{"compound": "Zr₂CN", "space_group": "P3m1", "method": "MACE-MPA-0 (machine-learned potential)", "mean atomic volume [Å^3/atom]": 12.7}
{"compound": "tungsten (W)", "method": "PBEsol", "electronic density of states near the Fermi level (within about 0.2 eV) [states/eV per atom]": 0.457, "average Fermi velocity [10⁵ m/s]": 7.890}
{"compound": "ordered In₀.₇₅Al₀.₂₅As", "space_group": "Cm", "system": "under biaxial strain of -0.5% in the (001) plane", "method": "PBEsol", "E(ε) − E(0) [meV atom⁻¹]": 0.509, "mean in-plane stress (negative in compression) [GPa]": -0.501}
{"compound": "B2 CoFe", "space_group": "Pm-3m", "system": "+3% uniaxial strain along [111]", "method": "WC", "electronic density of states near the Fermi level (within about 0.2 eV) [states/eV per atom]": 0.751, "average Fermi velocity [10⁵ m/s]": 3.727, "spin polarisation near the Fermi level [%]": -58.77, "largest local magnetic moment (spin contribution) [Bohr magnetons]": 2.742, "lab value": "unstrained CoFe (CuZn type, Pm-3m): ordered moment 3 μB (for Fe, ordered state)"}
{"compound": "Sc₂TiAlO₆", "space_group": "P4/mmm", "method": "optB88-vdW", "electronic density of states near the Fermi level (within about 0.2 eV) [states/eV per atom]": 0.450}
{"compound": "GaAl₂Sb₃", "space_group": "P3m1", "system": "-2.4% uniaxial strain parallel to [0001]", "method": "PBE", "lowest optical phonon frequency at Γ (imaginary shown as negative) [cm⁻¹]": 39.65}
{"compound": "YBiO₂Te", "space_group": "I4mm", "method": "r2SCAN", "remark": "doubtful: it includes the strain energy of another functional's geometry", "E_form [eV/atom]": -2.15}
{"compound": "WCrS₂Se₂", "space_group": "P3m1", "system": "under biaxial strain of -2% in the (0001) plane", "method": "r2SCAN", "theoretical minimum direct band gap [eV]": 0.732}
{"compound": "palladium (Pd)", "method": "PW91", "C44 [GPa]": 61.67, "Voigt-Reuss-Hill Poisson ratio ν_VRH": 0.385, "longitudinal sound speed in the polycrystalline material [km/s]": 4.417, "transverse sound velocity v_t of the polycrystalline aggregate [km/s]": 1.908, "θ_D^el [K]": 258.2, "lab value": "C44 71.37 GPa (single crystal, 293 K, ultrasonic), Poisson's ratio 0.39 (fcc, 298 K, annealed), longitudinal speed of sound 4540 m/s (fcc, 293 K), transverse speed of sound 1900 m/s (fcc), Debye temperature 274 K (compiled low-temperature limit)"}
{"compound": "PtCu3Al8", "space_group": "C222", "system": "-2% biaxial strain in the (100) plane", "method": "PBEsol", "mean atomic volume [Å^3/atom]": 14.6}
{"compound": "InCu₂", "space_group": "P-3m1", "system": "cell parameters taken from AgCu₂", "method": "vdW-DF-cx", "remark": "doubtful", "average Fermi velocity [10⁵ m/s]": 9.364}
{"compound": "EuPt₂In₆Al", "space_group": "I4/mmm", "method": "PBE+U", "lattice parameter a [Å]": 4.644, "c-axis length [Å]": 21.87}
{"compound": "Li₂NbBiO₆", "space_group": "R-3", "system": "under biaxial strain of +4.5% in the (0001) plane", "method": "PBE", "E(ε) − E(0) [meV atom⁻¹]": 23.36, "mean in-plane stress (negative in compression) [GPa]": 6.559}
{"compound": "HfNi₂Si₂", "space_group": "I4/mmm", "system": "under biaxial strain of -2.4% in the (001) plane", "method": "PBE+SOC", "electronic density of states near the Fermi level (within about 0.2 eV) [states/eV per atom]": 0.609}
{"compound": "CdZnSSe", "space_group": "Pmm2", "system": "under biaxial strain of +1.6% in the (001) plane", "method": "GLLB-SC", "direction-averaged hole mass m_h (harmonic mean) [m₀]": 0.323}
{"compound": "mercury telluride (HgTe)", "space_group": "F-43m", "method": "LDA", "mean atomic volume [Å^3/atom]": 32.4, "lab value": "volume 34.01 Å³/atom (diffraction)"}